Calculated properties

With PBE, we obtain for cubic perovskite F3RbZn (space group Pm-3m) an effective mass of electrons of 0.43 m₀.
Calculations on rutile O2Sn (space group P4_2/mnm) with PBE+D3 yield a mean atomic volume of 13 Å³ per atom. Measurements on it find a volume of 11.92 Å³/atom (diffraction).